First-principles data

BEEF-vdW predicts that the (010) surface of CsSnF2Br (Cm) (10.7 Å film) has an E_vac − E_CBM of 2.53 eV. B3LYP predicts that phosphorus substituting for oxygen (4-fold site) in monoclinic Ba₂BiTaO₆ (substituted fraction x = 1/18) has a theoretical largest eigenvalue gap in the neighborhood of the Fermi level of 2.106 eV, a theoretical energy separation between the highest filled and lowest empty states of 1.795 eV, a total magnetization of the cell of 1 Bohr magnetons and a maximum local spin moment of 0.571 Bohr magnetons. As measured, Ba2BiTaO6 (R-3) has a band gap of 3.2 eV (film, 40 nm, optical absorption). BEEF-vdW gives a (10-10)-oriented hexagonal Sc₃Ir₂In₃ surface (P-62m) (film 12.8 angstroms in thickness) (remark: doubtful) a DOS near EF (about ±0.2 eV) of 0.684 states/eV per atom. r2SCAN meta-GGA predicts that nitrogen substituting for carbon (next to 3 Hf and 3 Ta) in rhombohedral V₂HfTa₂C₅ (R3m) (substituted fraction x = 1/20) has a DOS near EF (about ±0.4 eV) of 0.377 states/eV per atom. r2SCAN+rVV10 predicts that a neutral germanium monovacancy (next to 3 Ge and 6 Sc) in orthorhombic Sc₃Ge₄ (Cmcm) (Sc-rich case, periodic cell with 42 atoms) has a defect formation enthalpy ΔHf of 0.08 eV. r2SCAN meta-GGA gives a (110)-oriented tetragonal Fe₄CoGa surface (P4/mmm) (film 8.1 angstroms in thickness) a specific surface energy of 1.99 J m⁻². rVV10 gives an isolated sheet of monoclinic HfSeTe (Pm) (1 monolayer) an energy of cleavage of 0.40 J m⁻². r2SCAN meta-GGA predicts that silicon substituting for aluminum in trigonal Y₃RhIn₂Al₃ (P31m) (substituted fraction x = 1/9) has an energy of substitution of 0.24 eV.